DFT results

- Cr1 Cs2 F6 Tl1 (Fm-3m, cubic): DFT-HSE06 Poisson's ratio (Hill) 0.333, aggregate compressional wave velocity VP 3.163 km/s, polycrystalline transverse sound velocity 1.584 km/s, elastic-constant Debye temperature TD 195.3 K
- YTiTaO6 (P42nm): DFT-HSE06 theoretical electronic band gap 3.79 eV
- CsMgZn3As3 (Pmm2): DFT (LDA) theoretical electronic band gap 0.33 eV
- InScN2 (P3m1): SevenNet-0 (machine-learned potential) E_f -0.84 eV atom⁻¹
- Cd1 O4 Sr3 (Pm-3m, cubic): DFT-PBEsol crystal density 5.718 g/cm^3, average nearest-neighbor distance ⟨dNN⟩ 2.517 Å, lattice parameter a 5.034 Å, ⟨d⟩ from the Cd site to its 6 NNs 2.517 Å
- Cu1 In4 O7 (C2/m, monoclinic): DFT-HSE06 theoretical electronic band gap 0.00 eV
- As1 Sc1 (P63/mmc, hexagonal): WC theoretical electronic band gap 0.00 eV [expt.: As1 Sc1 (Fm-3m): band gap 0 eV (metallic, no gap)]
- ScSbSe3, sheet, +1.6% biaxial strain in its plane: PET-OMAD-S (machine-learned potential) (remark: without LO-TO splitting) highest phonon wavenumber at q = 0 (without LO–TO splitting) 261 cm⁻¹
- S5 Te1 Ti1 W2 (Cm, monoclinic): r²SCAN+rVV10 theoretical smallest direct gap 0.482 eV
- Cu3 Ti4 W1 (P4/mmm, tetragonal), -4.5% biaxial strain parallel to (100): mBEEF DOS near EF (about ±0.2 eV) 0.960 states/eV per atom, degree of spin polarisation around EF 12.43 %, highest spin moment of any atom 0.826 μB
- Al8 C1 N4 S2 Si1 (Amm2, orthorhombic), -4.5% [100] uniaxial strain: DFT-HSE06 DOS near EF (about ±0.4 eV) 0.062 states/eV per atom
- Hf2 Ir6 Sc3 Ti1 (Cmmm, orthorhombic): LDA+SOC V/N 15.9 Å³ per atom
- Al1 Fe1 Sn1 (I4mm, tetragonal), in the unit cell of FeGaAl: DFT-PBEsol magnetization M 0.25 μB/atom
- cotunnite-type CdF2: DFT-HSE06 lattice parameter a 5.851 Å, b lattice parameter 3.630 Å, c-axis lattice parameter 7.042 Å, crystal density 6.679 g/cm^3, average nearest-neighbor distance ⟨dNN⟩ 2.293 Å, min. F–1NN distance 2.292 Å [expt.: CdF2 (Fm-3m): density 6.33 g/cm³ (298 K)]
- Co3 Fe2 Pt1 (P-3m1, trigonal), +1.2% [0001] uniaxial strain: DFT-PBEsol magnetization M 1.76 μB/atom
- Cr1 I6 Mn2 (C2/m, monoclinic): BEEF-vdW magnetization M 1.56 μB/atom
- C4 Ti8 Zn1 (I4/m, tetragonal): DFT-r2SCAN theoretical electronic band gap 0.00 eV
- Ca4 Se1 Sr2 Te5 (C2/m, monoclinic): DFT (LDA) (remark: doubtful) electron effective mass m* 0.34 m0
- Ba1 Li2 O4 Si1 (I-42m, tetragonal), +1% biaxial strain parallel to (100): evGW@r²SCAN theoretical smallest direct gap 7.871 eV, median of the energy distribution of optical transitions 14.26 eV
- In1 Sb3 Te6 (R-3m, rhombohedral), R-3m ordering, 0% unlike pairs: N12 (remark: doubtful: it includes the strain energy of another functional's geometry) E_f -0.13 eV atom⁻¹
- C4H6N4O3Te2 (P-1, triclinic): HSEsol theoretical electronic band gap 3.37 eV
- YHf2NbO8 (I-4m2): DFT-PBEsol V/N 13.4 Å³ per atom
- As3 K1 Zn4 (P4/mmm, tetragonal): B1WC theoretical smallest direct gap 0.848 eV
- Al1 Cr2 La1 O6 (R3, rhombohedral): TASK (remark: not the ground state) magnetization M 0.60 μB/atom
- Sc5Rh4Pd (P4/mmm): MACE-MPA-0 (machine-learned potential) V/N 17.1 Å³ per atom
- Cl6 Mo1 V1 (R-3, rhombohedral): DFT (LDA) theoretical electronic band gap 0.00 eV
- InGeS3 (C2/m): PET-OMat-S+D3(BJ) (machine-learned potential) E_f -0.48 eV atom⁻¹
- Mn1 O6 Sr1 Te1 (P312, trigonal): DFT-HSE06 magnetization M 0.33 μB/atom
- C1 Ge6 Hf1 Si6 (Cm, monoclinic): PET-OMAD-S (machine-learned potential) V/N 18.9 Å³ per atom
- C2 Ga1 Nb4 (R-3m, rhombohedral), -2% [11-20] uniaxial strain: DFT-PBEsol DOS near EF (about ±0.2 eV) 0.433 states/eV per atom, strain energy 5.209 meV per atom, tension-positive uniaxial stress -5.960 GPa
- Pt5InGe (P4/mmm), +1.5% biaxial strain in the (001) plane: DFT-r2SCAN V/N 16.5 Å³ per atom
- wurtzite-stannite Cu2CdSiS4, under 2.5 GPa pressure: HSE12 theoretical electronic band gap 2.88 eV [expt.: Cu2CdSiS4 (orthorhombic, Pmn21) at ambient pressure: band gap 2.45 eV]